Computed values

Formula & Space group & System & Functional & Result & lab value \\
\hline
AgGaSTe & Aem2 & - & GGA-PBEsol & density 5.518 g/cm³; mean distance to the nearest neighbour 2.442 Å; lattice constant a 8.400 Å; lattice constant b 8.313 Å; lattice constant c 11.63 Å; mean distance from the Ag site to its 4 nearest neighbours 2.638 Å & - \\
R8 Ge & R-3 & - & r²SCAN & density 5.781 g/cm³; mean distance to the nearest neighbour 2.467 Å; lattice constant a 9.889 Å; lattice constant c 5.913 Å; mean distance from the Ge site to its 4 nearest neighbours 2.492 Å & Ge (cubic, Fd-3m): density = 5.323 g/cm³ (298 K) \\
orthorhombic Sn$_{3}$WS$_{8}$ & Imm2 & - & PBE+D3(BJ) & density 5.191 g/cm³; mean distance to the nearest neighbour 2.519 Å; lattice constant a 3.478 Å; lattice constant b 23.49 Å; lattice constant c 6.239 Å; mean distance from the Sn site to its 6 nearest neighbours 2.637 Å & - \\
tetragonal HfAl$_{2}$PbO$_{6}$ & P4/mmm & - & GGA-PBEsol & density 8.833 g/cm³; mean distance to the nearest neighbour 1.979 Å; lattice constant a 3.681 Å; lattice constant c 7.434 Å; mean distance from the Pb site to its 12 nearest neighbours 2.748 Å & - \\
monoclinic ordered GaAs$_{0.75}$Sb$_{0.25}$ & Cm & - & r²SCAN & density 5.361 g/cm³; mean distance to the nearest neighbour 2.478 Å; lattice constant a 13.45 Å; lattice constant b 8.155 Å; lattice constant c 9.751 Å; β of the conventional cell 133.6 ° & - \\
wurtzite GaP & P63mc & - & GGA-PBEsol & density 4.160 g/cm³; mean distance to the nearest neighbour 2.352 Å; lattice constant a 3.833 Å; lattice constant c 6.318 Å; mean distance from the P site to its 4 nearest neighbours 2.355 Å & GaP (F-43m): density = 4.1297 g/cm³ (single crystal, 300 K); GaP (P63mc): a = 3.842, c = 6.335 Å (nanostructure, synchrotron X-ray diffraction) \\
Hg6SeSTe4 & C222 & - & r²SCAN & density 7.678 g/cm³; mean distance to the nearest neighbour 2.732 Å; lattice constant a 6.426 Å; lattice constant b 19.11 Å; lattice constant c 6.428 Å; mean distance from the Hg site to its 4 nearest neighbours 2.777 Å & - \\
Ir$_{2}$PdNiSi$_{4}$ & No. 6 & - & GGA-PBE & density 9.639 g/cm³; mean distance to the nearest neighbour 2.392 Å; lattice constant a 5.372 Å; lattice constant b 3.498 Å; lattice constant c 6.069 Å; β of the conventional cell 90.43 ° & - \\
Si5C3 & P-43m & +3% biaxial strain in the (001) plane & GGA-PBE & density 2.770 g/cm³; mean distance to the nearest neighbour 2.023 Å; shortest distance from C to its first shell of neighbours 1.992 Å; longest distance from C to its first shell of neighbours 2.004 Å; strain normal to the (001) plane -2.164 % & - \\
L10 PdFe & P4/mmm & - & GGA-PBEsol & density 10.23 g/cm³; mean distance to the nearest neighbour 2.644 Å; lattice constant a 2.665 Å; lattice constant c 3.709 Å; shortest distance from Pd to another atom 2.644 Å & a = 2.73, c = 3.73 Å (L1_0, small primitive tetragonal cell) \\
orthorhombic Cu$_{5}$Cd$_{3}$ & Pmm2 & - & GGA-PBEsol & density 9.286 g/cm³; mean distance to the nearest neighbour 2.639 Å; lattice constant a 2.820 Å; lattice constant b 8.695 Å; lattice constant c 4.777 Å; mean distance from the Cu site to its 12 nearest neighbours 2.737 Å & - \\
trigonal Ca$_{2}$PF & P-3m1 & - & r²SCAN & density 2.396 g/cm³; mean distance to the nearest neighbour 2.796 Å; lattice constant a 3.960 Å; lattice constant c 6.641 Å; mean distance from the P site to its 6 nearest neighbours 2.766 Å & - \\